{"compound": "CsScCdBr6", "space_group": "P312", "method": "PET-MAD-S 1.6 (machine-learned potential)", "polycrystalline shear modulus in the Voigt-Reuss-Hill approximation [GPa]": 6.03, "Young's modulus E in the Hill approximation [GPa]": 16.21, "C11 [GPa]": 29.22, "C12 [GPa]": 13.97, "C13 [GPa]": 12.79, "C33 [GPa]": 21.10}
{"compound": "WZrSi2", "space_group": "P21/m", "method": "PET-OMat-S (machine-learned potential)", "polycrystalline shear modulus in the Voigt-Reuss-Hill approximation [GPa]": 83.58, "Young's modulus E in the Hill approximation [GPa]": 216.4, "Poisson's ratio (Voigt–Reuss–Hill average)": 0.294, "polycrystalline longitudinal sound velocity [km s⁻¹]": 5.749, "isotropic aggregate V_S [km s⁻¹]": 3.103, "θ_D from elastic constants [K]": 410.6}
{"compound": "RbTaOI2Br2", "space_group": "C2", "method": "SevenNet-l3i5+D3(BJ) (machine-learned potential)", "polycrystalline shear modulus in the Voigt-Reuss-Hill approximation [GPa]": 9.99, "Young's modulus E in the Hill approximation [GPa]": 25.33, "frequency of the highest optical mode at Γ in the computed cell [cm-1]": 488.6, "RbTaOBr4–RbTaOI4 mixing energy (C2 endmembers as reference) [meV per atom]": 1.023, "Poisson's ratio (Voigt–Reuss–Hill average)": 0.267, "polycrystalline longitudinal sound velocity [km s⁻¹]": 2.424}
{"compound": "ScAgAl", "space_group": "Amm2", "method": "PET-OMat-S (machine-learned potential)", "polycrystalline shear modulus in the Voigt-Reuss-Hill approximation [GPa]": 43.72, "Young's modulus E in the Hill approximation [GPa]": 111.1, "frequency of the highest optical mode at Γ in the computed cell [cm-1]": 286.2, "Poisson's ratio (Voigt–Reuss–Hill average)": 0.271, "polycrystalline longitudinal sound velocity [km s⁻¹]": 5.160, "isotropic aggregate V_S [km s⁻¹]": 2.892}
{"compound": "Ti5Nb", "space_group": "P-62m", "method": "PET-OMAD-S (machine-learned potential)", "remark": "doubtful: the cell is unstable against strain in DFT", "polycrystalline shear modulus in the Voigt-Reuss-Hill approximation [GPa]": 43.89, "Young's modulus E in the Hill approximation [GPa]": 117.0, "C11 [GPa]": 177.9, "C12 [GPa]": 81.86, "C13 [GPa]": 82.38, "C33 [GPa]": 200.4}
{"compound": "Ba4Cd", "space_group": "I4/m", "method": "PET-OMat-S (machine-learned potential)", "polycrystalline shear modulus in the Voigt-Reuss-Hill approximation [GPa]": 6.39, "Young's modulus E in the Hill approximation [GPa]": 16.06, "C11 [GPa]": 16.76, "C12 [GPa]": 9.48, "C13 [GPa]": 5.57, "C33 [GPa]": 24.99}
{"compound": "Sr3Mn2O8", "space_group": "R-3m", "method": "PET-OMat-S (machine-learned potential)", "polycrystalline shear modulus in the Voigt-Reuss-Hill approximation [GPa]": 32.01, "Young's modulus E in the Hill approximation [GPa]": 84.44, "C11 [GPa]": 111.0, "C12 [GPa]": 50.87, "C13 [GPa]": 54.67, "C33 [GPa]": 171.8}
{"compound": "MgPb2Sn2Te5", "space_group": "Imm2", "method": "GGA-PBEsol", "polycrystalline shear modulus in the Voigt-Reuss-Hill approximation [GPa]": 26.35, "Young's modulus E in the Hill approximation [GPa]": 66.40, "Poisson's ratio (Voigt–Reuss–Hill average)": 0.260, "polycrystalline longitudinal sound velocity [km s⁻¹]": 3.404, "isotropic aggregate V_S [km s⁻¹]": 1.938}
{"compound": "KSnP", "space_group": "R3m", "method": "MACE-MPA-0 (machine-learned potential)", "polycrystalline shear modulus in the Voigt-Reuss-Hill approximation [GPa]": 19.34, "Young's modulus E in the Hill approximation [GPa]": 47.89, "C11 [GPa]": 62.88, "C12 [GPa]": 17.18, "C13 [GPa]": 15.93, "C33 [GPa]": 51.71}
{"compound": "ordered ZnSnS1.5Se0.5", "space_group": "Cm", "method": "SevenNet-l3i5 (machine-learned potential)", "remark": "doubtful: it relaxed to a cell whose proportions differ from the given one's by over 8%", "polycrystalline shear modulus in the Voigt-Reuss-Hill approximation [GPa]": 6.37, "Young's modulus E in the Hill approximation [GPa]": 16.71, "Poisson's ratio (Voigt–Reuss–Hill average)": 0.311, "polycrystalline longitudinal sound velocity [km s⁻¹]": 2.387, "isotropic aggregate V_S [km s⁻¹]": 1.250, "θ_D from elastic constants [K]": 137.7}
{"compound": "GaAl2Sb3", "space_group": "Imm2", "method": "GGA-PBEsol", "polycrystalline shear modulus in the Voigt-Reuss-Hill approximation [GPa]": 29.52, "Young's modulus E in the Hill approximation [GPa]": 74.73, "Poisson's ratio (Voigt–Reuss–Hill average)": 0.266, "estimated Vickers hardness (empirical correlation) [GPa]": 4.457, "polycrystalline longitudinal sound velocity [km s⁻¹]": 4.462}
{"compound": "CoCuSn4", "space_group": "P4/mmm", "method": "PET-OMat-S (machine-learned potential)", "polycrystalline shear modulus in the Voigt-Reuss-Hill approximation [GPa]": 23.56, "Young's modulus E in the Hill approximation [GPa]": 62.79, "C11 [GPa]": 91.97, "C12 [GPa]": 60.05, "C13 [GPa]": 39.52, "C33 [GPa]": 101.1}
{"compound": "CaTlSbBr6", "space_group": "P312", "method": "PET-OMAD-S (machine-learned potential)", "polycrystalline shear modulus in the Voigt-Reuss-Hill approximation [GPa]": 4.91, "Young's modulus E in the Hill approximation [GPa]": 13.26, "C11 [GPa]": 26.59, "C12 [GPa]": 16.50, "C13 [GPa]": 10.88, "C33 [GPa]": 14.30}
{"compound": "CsLiMgTe2", "space_group": "I-4m2", "method": "PET-MAD-S 1.6+D3(BJ) (machine-learned potential)", "polycrystalline shear modulus in the Voigt-Reuss-Hill approximation [GPa]": 14.05, "Young's modulus E in the Hill approximation [GPa]": 34.44, "C11 [GPa]": 46.45, "C12 [GPa]": 7.50, "C13 [GPa]": 11.65, "C33 [GPa]": 34.41}
{"compound": "Ta2V2W3", "space_group": "R-3m", "method": "SevenNet-0 (machine-learned potential)", "polycrystalline shear modulus in the Voigt-Reuss-Hill approximation [GPa]": 47.90, "Young's modulus E in the Hill approximation [GPa]": 135.1, "C11 [GPa]": 308.5, "C12 [GPa]": 214.2, "C13 [GPa]": 215.4, "C33 [GPa]": 346.0}
{"compound": "ordered In0.5Ga0.5S0.75Te0.25", "space_group": "P3m1", "method": "DFT-LDA", "polycrystalline shear modulus in the Voigt-Reuss-Hill approximation [GPa]": 18.12, "Young's modulus E in the Hill approximation [GPa]": 46.00, "C11 [GPa]": 87.93, "C12 [GPa]": 25.94, "C13 [GPa]": 14.19}
{"compound": "Ca4GeTe5", "space_group": "I4/mmm", "method": "PET-OMAD-S (machine-learned potential)", "polycrystalline shear modulus in the Voigt-Reuss-Hill approximation [GPa]": 25.61, "Young's modulus E in the Hill approximation [GPa]": 63.20, "C11 [GPa]": 73.35, "C12 [GPa]": 36.72, "C13 [GPa]": 9.68, "C33 [GPa]": 97.26}
{"compound": "ordered AlP0.2Sb0.8", "space_group": "Imm2", "method": "PET-MAD-S 1.6 (machine-learned potential)", "polycrystalline shear modulus in the Voigt-Reuss-Hill approximation [GPa]": 30.88, "Young's modulus E in the Hill approximation [GPa]": 78.04, "Poisson's ratio (Voigt–Reuss–Hill average)": 0.264, "estimated Vickers hardness (empirical correlation) [GPa]": 4.663, "polycrystalline longitudinal sound velocity [km s⁻¹]": 4.937, "isotropic aggregate V_S [km s⁻¹]": 2.797}
{"compound": "NiVP2", "space_group": "P6_3/mmc", "method": "SevenNet-l3i5 (machine-learned potential)", "polycrystalline shear modulus in the Voigt-Reuss-Hill approximation [GPa]": 63.04, "Young's modulus E in the Hill approximation [GPa]": 171.2, "C11 [GPa]": 237.0, "C12 [GPa]": 149.9, "C13 [GPa]": 188.2, "C33 [GPa]": 344.3}
{"compound": "ordered In0.4Ga0.4Al0.2As0.8P0.2", "space_group": "Cm", "method": "MACE-MPA-0+D3(BJ) (machine-learned potential)", "polycrystalline shear modulus in the Voigt-Reuss-Hill approximation [GPa]": 28.36, "Young's modulus E in the Hill approximation [GPa]": 74.81, "frequency of the highest optical mode at Γ in the computed cell [cm-1]": 348.6, "In2Ga2AlP5–In2Ga2AlAs5 mixing energy (Imm2 endmembers as reference) [meV per atom]": 2.993, "Poisson's ratio (Voigt–Reuss–Hill average)": 0.319, "estimated Vickers hardness (empirical correlation) [GPa]": 4.282}
{"compound": "rock-salt barium monoxide", "method": "r²SCAN", "polycrystalline shear modulus in the Voigt-Reuss-Hill approximation [GPa]": 37.39, "Young's modulus E in the Hill approximation [GPa]": 96.41, "relative energy E_rel (reference: P63/mmc structure) [meV per atom]": -15.40, "Poisson's ratio (Voigt–Reuss–Hill average)": 0.289, "polycrystalline longitudinal sound velocity [km s⁻¹]": 4.591, "measured": "shear modulus 35.4 GPa, Poisson's ratio 0.297 (isotropic average of measured elastic constants), longitudinal speed of sound 4.523 km/s (rock salt, 298 K, adiabatic, Hill average of single-crystal constants, ultrasonic pulse)"}
{"compound": "Zr3MoPt2Si3", "space_group": "Amm2", "method": "PET-OMat-S (machine-learned potential)", "polycrystalline shear modulus in the Voigt-Reuss-Hill approximation [GPa]": 82.65, "Young's modulus E in the Hill approximation [GPa]": 214.2, "Poisson's ratio (Voigt–Reuss–Hill average)": 0.296, "polycrystalline longitudinal sound velocity [km s⁻¹]": 5.522, "isotropic aggregate V_S [km s⁻¹]": 2.974, "θ_D from elastic constants [K]": 387.0}
{"compound": "ordered Sc0.25In0.25Al0.5N", "space_group": "P2/m", "method": "r²SCAN", "polycrystalline shear modulus in the Voigt-Reuss-Hill approximation [GPa]": 152.4, "Young's modulus E in the Hill approximation [GPa]": 374.8, "Poisson's ratio (Voigt–Reuss–Hill average)": 0.229, "polycrystalline longitudinal sound velocity [km s⁻¹]": 8.864, "isotropic aggregate V_S [km s⁻¹]": 5.253}
{"compound": "LiSrAs", "space_group": "P4/nmm", "method": "GGA-PBEsol", "polycrystalline shear modulus in the Voigt-Reuss-Hill approximation [GPa]": 30.37, "Young's modulus E in the Hill approximation [GPa]": 73.58, "C11 [GPa]": 92.29, "C12 [GPa]": 16.47, "C13 [GPa]": 28.61}
{"compound": "Rb2LaYO4", "space_group": "P2/m", "method": "SevenNet-0 (machine-learned potential)", "polycrystalline shear modulus in the Voigt-Reuss-Hill approximation [GPa]": 34.34, "Young's modulus E in the Hill approximation [GPa]": 88.45, "frequency of the highest optical mode at Γ in the computed cell [cm-1]": 455.4, "Poisson's ratio (Voigt–Reuss–Hill average)": 0.288, "polycrystalline longitudinal sound velocity [km s⁻¹]": 4.755, "isotropic aggregate V_S [km s⁻¹]": 2.595}
{"compound": "Be2Mg2Se3Te", "space_group": "R3m", "method": "PET-MAD-S 1.6 (machine-learned potential)", "polycrystalline shear modulus in the Voigt-Reuss-Hill approximation [GPa]": 23.04, "Young's modulus E in the Hill approximation [GPa]": 59.91, "C11 [GPa]": 82.80, "C12 [GPa]": 29.92, "C13 [GPa]": 27.30, "C33 [GPa]": 120.0}
{"compound": "Mg2InHf3Ir6", "space_group": "Immm", "method": "PET-OMat-S (machine-learned potential)", "polycrystalline shear modulus in the Voigt-Reuss-Hill approximation [GPa]": 81.38, "Young's modulus E in the Hill approximation [GPa]": 213.0, "frequency of the highest optical mode at Γ in the computed cell [cm-1]": 305.7, "MgHfIr2–InHfIr2 mixing energy (Fm-3m endmembers as reference) [meV per atom]": 12.18, "Poisson's ratio (Voigt–Reuss–Hill average)": 0.309, "polycrystalline longitudinal sound velocity [km s⁻¹]": 4.366}
{"compound": "CdLaZnIn2", "space_group": "I4mm", "method": "SevenNet-0 (machine-learned potential)", "polycrystalline shear modulus in the Voigt-Reuss-Hill approximation [GPa]": 13.09, "Young's modulus E in the Hill approximation [GPa]": 36.43, "C11 [GPa]": 69.16, "C12 [GPa]": 44.09, "C13 [GPa]": 49.56, "C33 [GPa]": 84.25}
{"compound": "CsK2As", "space_group": "Fm-3m", "method": "GGA-PBEsol", "polycrystalline shear modulus in the Voigt-Reuss-Hill approximation [GPa]": 8.74, "Young's modulus E in the Hill approximation [GPa]": 22.09, "C11 [GPa]": 24.38, "C12 [GPa]": 11.18, "C44 [GPa]": 10.55}
{"compound": "ordered Ga0.8In0.2N", "space_group": "Immm", "method": "PBE0", "polycrystalline shear modulus in the Voigt-Reuss-Hill approximation [GPa]": 139.0, "Young's modulus E in the Hill approximation [GPa]": 347.9, "frequency of the highest optical mode at Γ in the computed cell [cm-1]": 672.4, "Poisson's ratio (Voigt–Reuss–Hill average)": 0.251, "polycrystalline longitudinal sound velocity [km s⁻¹]": 7.369, "isotropic aggregate V_S [km s⁻¹]": 4.247}
{"compound": "SiMoO5", "space_group": "C2/c", "method": "SevenNet-0 (machine-learned potential)", "polycrystalline shear modulus in the Voigt-Reuss-Hill approximation [GPa]": 37.18, "Young's modulus E in the Hill approximation [GPa]": 93.35, "frequency of the highest optical mode at Γ in the computed cell [cm-1]": 1065, "Poisson's ratio (Voigt–Reuss–Hill average)": 0.255, "polycrystalline longitudinal sound velocity [km s⁻¹]": 5.564, "isotropic aggregate V_S [km s⁻¹]": 3.189}
{"compound": "CaZrP2", "space_group": "R-3m", "method": "PET-OMAD-S (machine-learned potential)", "polycrystalline shear modulus in the Voigt-Reuss-Hill approximation [GPa]": 52.61, "Young's modulus E in the Hill approximation [GPa]": 130.3, "C11 [GPa]": 152.6, "C12 [GPa]": 41.25, "C13 [GPa]": 56.98, "C33 [GPa]": 131.8}